Calculated properties

Formula, Symmetry, System, Method, Remark, Result, experiment
rhombohedral AuGaSe2, R3m, -, MACE-MPA-0 (machine-learned potential), without LO-TO splitting, maximum zone-center phonon frequency (no LO-TO splitting) 218 cm⁻¹, -
trigonal WMoSeSTe2, P3m1, +1.6% axial strain in the [11-20] direction, rev-vdW-DF2, -, average transverse strain -0.307 %, -
rhombohedral InBNSb, R3m, -, PBE+D3, -, N(E) within ~0.2 eV of EF 0.128 states/eV per atom, -
white tin (Sn), -, -1.5% biaxial strain parallel to (001), DFT-PBEsol, -, mean atomic volume 26 A^3/atom, unstrained Sn (I41/amd): volume 27.05 Å³/atom (diffraction)
tetragonal Cs2TaNbO6, P4/mmm, -, WC, doubtful, reciprocal of the direction-averaged inverse hole effective mass 0.573 m_e, -
2H-Ge, -, applied [11-20]–[0001] shear of +2.4%, GFN1-xTB (tight binding), -, strain energy per atom 1.177 meV/atom; shear stress σs 0.645 GPa, -
tetragonal Y2ScGaN4, P4mm, same cell size and shape as Y2ScInN4, WC, -, reciprocal of the direction-averaged inverse hole effective mass 0.350 m_e, -
hexagonal LiMg, P-6m2, -, DFT-PBE, without LO-TO splitting, maximum zone-center phonon frequency (no LO-TO splitting) 306 cm⁻¹, -